Calculated properties

When Nb₂CN (space group #166) is calculated with DFT-r2SCAN, the atomic volume is 11 Å^3/atom.

We ran DFT-PBE on NbV4GaSn2 (space group I4/mcm) and found that its a is 10.29 angstrom and its c is 4.965 angstrom.

When CrHf₄NbN₆ (space group #164) is calculated with LAK, the mean density of states in a window of roughly ±0.4 eV centred on EF is 0.292 states/eV per atom, the DOS spin polarization near EF is -6.47 % and the maximum spin magnetic moment on a single atom is 2.277 μB.

We ran PET-OMAD-S (machine-learned potential) on HfMoN2 (space group C2/m) and found that its lowest ω_opt(Γ) (< 0 if imaginary) is 94.15 cm⁻¹.

When Sc₃InN₄ (space group #166) (+0.75% uniaxial strain along [1-100]) is calculated with WC, the atomic volume is 12 Å^3/atom.

When BaAl₂TiO₆ (space group #155) is calculated with MACE-MPA-0 (machine-learned potential) (remark: without LO-TO splitting), the highest phonon wavenumber at q = 0 (without LO–TO splitting) is 769 cm⁻¹.

We ran DFT-PBEsol on a 2D sheet of InS and found that its EA is 4.8 eV.

We ran SevenNet-0 (machine-learned potential) on SrAl₄ (space group #139) and found that its formation enthalpy is -0.2 eV per atom.

When V12AlSn3 (space group Pmmm) (+1.5% biaxial strain in the (100) plane) is calculated with DFT-r2SCAN, the atomic volume is 15 Å^3/atom.

When GeO2 (P42/mnm) is measured, the volume is 9.20 Å³/atom (diffraction). We ran MACE-MPA-0+D3(BJ) (machine-learned potential) on GeO₂ (space group #46) and found that its atomic volume is 19 Å^3/atom.

When K₂TaSbO₆ (space group #123) is calculated with HSE06@PBE, the calculated lowest direct bandgap is 2.607 eV.

We ran DFT (LDA) on YSc2N3 (space group Immm) and found that its Hill-averaged shear modulus GH is 153.8 GPa and its VRH Young's modulus is 369.0 GPa.

When Na6VWO8 (space group P2) is calculated with DFT-HSE06, the maximum spin magnetic moment on a single atom is 0.738 μB.

When EuAu₂Sn (space group #225) (+1.2% biaxial strain in the (110) plane) is calculated with MACE-MPA-0 (machine-learned potential), the E(ε) − E(0) is 1.298 meV/atom and the mean in-plane normal stress in the tension-positive convention is 0.717 GPa.

When Sr₂GaTaO₆ (space group #87) (+1% biaxial strain in the (001) plane) is calculated with DFT-PBE, the calculated lowest direct bandgap is 4.035 eV.

We ran DFT-PBE on Li₂CuS₂ (space group #115) (P-4m2 order with 67% unlike pairs) and found that its mean density of states in a window of roughly ±0.4 eV centred on EF is 0.544 states/eV per atom.